| Crystal | Symmetry | Method | Bulk modulus B_0 [GPa] | experiment |
|---|---|---|---|---|
| Al4 O8 Ti1 | No. 12 | r2SCAN+rVV10 | 187 | - |
| Rh3 Ti4 | No. 139 | DFT (r2SCAN) | 187 | - |
| C2 Ga1 Ti4 | No. 63 | DFT (r2SCAN) | 179 | - |
| Cd1 Sb2 Sn2 | No. 166 | r2SCAN+rVV10 | 43 | - |
| half-Heusler MgNiSb | - | r2SCAN+rVV10 | 96 | - |
| Ca1 Cr1 O4 Pr1 | No. 36 | r2SCAN+U | 158 | - |
| cubic antiperovskite manganese copper nitride | - | DFT (r2SCAN) | 133 | - |
| Pd2 Te1 | No. 62 | DFT (r2SCAN) | 111 | - |
| Ge2 Sc7 Te2 | No. 44 | DFT (r2SCAN) | 76 | - |
| K4Nb15O24 | C2/m | DFT (r2SCAN) | 171 | - |
| C6Te2F12 | P21/c | DFT (r2SCAN) | 6 | - |
| Sc3SeS2 | Immm | DFT (PBEsol) | 103 | - |
| double perovskite Ca₂NiWO₆ | - | r2SCAN+U | 160 | - |
| geikielite (magnesium titanate) | - | r2SCAN+U | 179 | bulk modulus 161 GPa (single crystal, high-pressure single-crystal X-ray diffraction) |
| Mn2 Ni15 Y2 | No. 166 | DFT (r2SCAN) | 165 | - |
| O9 Sr4 Ta2 | No. 165 | DFT (r2SCAN) | 107 | - |